First-principles data

GFN1-xTB (tight binding) predicts that In4P2AsSb (space group P3m1) (-1% biaxial strain in the (0001) plane) (remark: without LO-TO splitting) has a highest zone-center phonon of 340 cm⁻¹.
SevenNet-l3i5 (machine-learned potential) predicts that WNbZrSnS₈ (space group P-1, No. 2) (remark: without LO-TO splitting) has a highest zone-center phonon of 323 cm⁻¹.
optPBE-vdW predicts that CdZn₃Se₃Te (space group P3m1, No. 156) (+1.5% uniaxial strain along [11-20], other dimensions held) (remark: without LO-TO splitting) has a highest zone-center phonon of 208 cm⁻¹.
DFT (PBEsol) gives Mo₄ZnC₂P (space group P-6m2, No. 187) (remark: without LO-TO splitting) a highest zone-center phonon of 609 cm⁻¹.
r2SCAN meta-GGA predicts that Pb₆SSe₃Te₂ (space group C2/m, No. 12) (remark: without LO-TO splitting) has a highest zone-center phonon of 161 cm⁻¹.
PET-MAD-S 1.6 (machine-learned potential) gives the Mg-Hf-Zr-Cu compound Mg₂HfZrCu₄ (space group P4/mmm, No. 123) (remark: without LO-TO splitting) a highest zone-center phonon of 279 cm⁻¹.
DFT (PBEsol) gives the Ta-Ir compound TaIr (space group I4₁/amd, No. 141) (remark: without LO-TO splitting) a highest zone-center phonon of 213 cm⁻¹.
DFT (PBEsol) predicts that Cd3AsClI2 (space group Pm) (on the lattice of Cd3SbClI2) (remark: without LO-TO splitting) has a highest zone-center phonon of 212 cm⁻¹.
PET-OMAD-S (machine-learned potential) predicts that the Ca-Mg-Sn compound CaMgSn (space group P4/nmm, No. 129) (remark: without LO-TO splitting) has a highest zone-center phonon of 249 cm⁻¹.
PET-OMAD-S (machine-learned potential) gives PdSb2 (space group Pnnm) (+1.2% uniaxial strain along [010]) (remark: without LO-TO splitting) a highest zone-center phonon of 201 cm⁻¹.
DFT (PBEsol) predicts that BaSrBiSbO₆ (space group Cm, No. 8) (remark: without LO-TO splitting) has a highest zone-center phonon of 651 cm⁻¹.
PET-OMat-S+D3(BJ) (machine-learned potential) predicts that CdMg₂S₂Se (space group R3m, No. 160) (at 8 GPa) (remark: without LO-TO splitting) has a highest zone-center phonon of 406 cm⁻¹.
DFT (PBEsol) predicts that the Ta-V-Fe compound Ta₂V₃Fe (space group R-3m, No. 166) (remark: without LO-TO splitting) has a highest zone-center phonon of 415 cm⁻¹.
DFT (PBEsol) predicts that CuGeTe (space group Pmn2₁, No. 31) (remark: without LO-TO splitting) has a highest zone-center phonon of 200 cm⁻¹.
PET-OMat-S (machine-learned potential) predicts that Zr2WTi3 (space group R-3m) (remark: without LO-TO splitting) has a highest zone-center phonon of 276 cm⁻¹.
SevenNet-0 (machine-learned potential) gives SrNi2P2 (space group I4/mmm) (remark: without LO-TO splitting) a highest zone-center phonon of 321 cm⁻¹.
DFT (PBEsol) predicts that Ca₄HgO₅ (calcium mercury oxide) (space group I4/m, No. 87) (on the lattice of Cd4HgO5) (remark: without LO-TO splitting) has a highest zone-center phonon of 409 cm⁻¹.
HSE06 hybrid DFT predicts that 27R-SiC (+3% uniaxial strain along [1-100], other dimensions held) (remark: without LO-TO splitting) has a highest zone-center phonon of 960 cm⁻¹. As measured, unstrained SiC (3-layer polytype, F-43m) has a highest zone-centre phonon of 795 cm⁻¹ (Raman).
PET-OMat-S (machine-learned potential) gives the Zr-Ir-Zn-In compound ZrIrZnIn (space group F-43m, No. 216) (+2% uniaxial strain along [110]) (remark: without LO-TO splitting) a highest zone-center phonon of 192 cm⁻¹.
r2SCAN meta-GGA gives CsK₂InCl₆ (cesium potassium indium chloride) (space group R3, No. 146) (-2% biaxial strain in the (0001) plane) (remark: without LO-TO splitting) a highest zone-center phonon of 268 cm⁻¹.
r2SCAN meta-GGA gives the Zn-Ti-Ga compound ZnTiGa₂ (space group P4/mmm, No. 123) (remark: without LO-TO splitting) a highest zone-center phonon of 277 cm⁻¹.
GFN1-xTB (tight binding) gives In₂Ga₃BP₆ (space group Pmm2, No. 25) (remark: without LO-TO splitting) a highest zone-center phonon of 565 cm⁻¹.
PET-OMAD-S (machine-learned potential) gives YWO₄ (yttrium tungsten oxide) (space group Cmmm, No. 65) (-3% biaxial strain in the (001) plane, other dimensions held) (remark: without LO-TO splitting) a highest zone-center phonon of 847 cm⁻¹.
DFT (PBEsol) predicts that the Nb-Au compound NbAu (space group Cmme, No. 67) (remark: without LO-TO splitting) has a highest zone-center phonon of 240 cm⁻¹.
rVV10 predicts that ZrMoGeS6 (space group P3m1) (remark: without LO-TO splitting) has a highest zone-center phonon of 370 cm⁻¹.
PET-MAD-S 1.6 (machine-learned potential) predicts that FrK2F3 (space group P-3m1) (+1.2% uniaxial strain along [0001]) (remark: without LO-TO splitting) has a highest zone-center phonon of 251 cm⁻¹.
r2SCAN meta-GGA gives L21 NbRu₂Al (+1% uniaxial strain along [111]) (remark: without LO-TO splitting) a highest zone-center phonon of 309 cm⁻¹.
PET-MAD-S 1.6 (machine-learned potential) predicts that Sc₄BS₃ (space group Cmmm, No. 65) (remark: without LO-TO splitting) has a highest zone-center phonon of 495 cm⁻¹.
PET-MAD-S 1.6 (machine-learned potential) predicts that MgZnSi₂Sb₄ (space group I-4, No. 82) (remark: without LO-TO splitting) has a highest zone-center phonon of 340 cm⁻¹.
r2SCAN meta-GGA predicts that Ba₂CN₂Br₂ (space group C2/m, No. 12) (-0.5% biaxial strain in the (001) plane) (remark: without LO-TO splitting) has a highest zone-center phonon of 2004 cm⁻¹.
PET-OMat-S (machine-learned potential) gives the V-Au compound V₂Au (space group C2/m, No. 12) (-2.4% uniaxial strain along [001]) (remark: without LO-TO splitting) a highest zone-center phonon of 283 cm⁻¹.
r2SCAN meta-GGA gives SrRhGe₃ (strontium rhodium germanide) (space group I4mm, No. 107) (at 10 GPa) (remark: without LO-TO splitting) a highest zone-center phonon of 277 cm⁻¹.